Calculated properties

1. monoclinic scandium oxide: rigid-ion Morse (force field) V/N 11.6 Å^3/atom [observed: Sc2O3 (Ia-3): volume 11.80 Å³/atom (diffraction)]
2. Ag1 Au1 Sn4 [P4/mmm, no. 123]: HSE06 V/N 25.5 Å^3/atom